First-principles data

evGW@r2SCAN gives Li2SrSe2 (space group I41/amd, tetragonal) a calculated band gap of 4.39 eV.

DFT-r2SCAN gives PtPdMnO6 (space group P-31m, trigonal) (remark: not the ground state) a largest spin moment on one atom of 3.044 μB.

TASK gives Te2SeSO8 (space group Cm, monoclinic) (ε_[010] = +1%, uniaxial) a hole mass (harmonic mean over directions) of 3.526 m_e.

DFT (LDA) predicts that C38H40Cl6N6O2S2 (space group P-1, triclinic) (P = 0.5 GPa) (remark: doubtful: the cell isn't fully relaxed) has a hole mass (harmonic mean over directions) of 0.730 m_e.

DFT-HSE06 gives As4GeS8 (space group F-43m) (at 3 GPa) an onset of strong absorption (10 per μm) of 2.340 eV, a reflectance at 589 nm of 35.09 %, a refractive index at 589 nm of 3.905, an extinction coefficient at 589 nm of 0.068, a refractive index at 193 nm of 1.819 and an extinction coefficient at 193 nm of 2.154.

PET-OMat-S (machine-learned potential) gives Ta2Cr3Fe (space group R-3m) a lowest optical phonon at the zone centre (negative if imaginary) of 133.7 cm⁻¹.

DFT-r2SCAN predicts that Al5As3Se3 (space group Pmm2, orthorhombic) (P = 0.5 GPa) (remark: doubtful) has a mean electron mass of 0.34 m_e.

DFT-r2SCAN gives Bi2SbS4 (space group Imma) (-1% uniaxial strain along [100]) a volume of 26.6 Å³/atom.

DFT-HSE06 predicts that CuNa2Cl3 (space group I4/mmm, tetragonal) has a calculated band gap of 3.11 eV.

PET-OMat-S (machine-learned potential) predicts that Ga5InAg (space group P4/mmm, tetragonal) (+2.4% isotropic strain within the (110) plane) (remark: doubtful: it relaxed to a cell whose proportions differ from the given one's by over 8%) has a volume of 21.5 Å³/atom.

MS0 gives Pd2CaSiP (space group I4mm, tetragonal) a density of states within about 0.2 eV of the Fermi level of 0.418 states/eV per atom.

vdW-DF3-opt1 predicts that WPt5 (space group P4/mmm) has a density of states within about 0.2 eV of the Fermi level of 1.216 states/eV per atom.

OFR2 predicts that In3Al2BP6 (space group P3m1) has a volume of 21.5 Å³/atom.

TM gives LuLiS2 (space group R-3m, rhombohedral) (ε_biax = -4.5% in the (0001) plane, all other strains zero) a hole mass (harmonic mean over directions) of 0.519 m_e, an energy relative to the unstrained cell of 49.33 meV/atom and a mean in-plane stress, positive in tension of -9.472 GPa.

DFT (LDA) predicts that hafnium nitride (space group P63/mmc, hexagonal) (remark: doubtful: the k-mesh, or the interpolation on it, may be too coarse) has a density of states within about 0.2 eV of the Fermi level of 0.262 states/eV per atom and a mean Fermi velocity of 5.262 10⁵ m/s.

In the lab, TaC (Fm-3m) shows a volume of 11.04 Å³/atom (diffraction). MS-B86bl predicts that rock-salt tantalum carbide (space group Fm-3m, cubic) has a volume of 11.1 Å³/atom.